DFT results

With GFN1-xTB (tight binding), we obtain for orthorhombic ordered Sn0.125Si0.375Ge0.5 [#38] ((001) plane strained biaxially by -1%) an E(ε) − E(0) of 1.511 meV per atom and an average of the two in-plane principal stresses (tension taken as positive) of -1.025 GPa.

In the lab, unstrained CaO (Fm-3m) shows a highest zone-centre phonon of 311 cm⁻¹. Calculations on CaO ((001) plane strained biaxially by +2%) with PBE (remark: without LO-TO splitting) yield a maximum zone-center phonon frequency (no LO-TO splitting) of 288 cm-1.

Experiment gives unstrained BaBiO2Cl (Cmcm) a band gap of 3.71 eV (powder, UV-vis diffuse reflectance). With r2SCAN+rVV10, we obtain for orthorhombic BaBiO2Cl [#63] (same cell size and shape as PbBiO2Cl) a computed Eg (direct) of 3.864 eV.

With r²SCAN, we obtain for orthorhombic Ag2AuSn [#59] (remark: doubtful: it includes the strain energy of another functional's geometry) a formation energy from the elements of -0.02 eV/atom.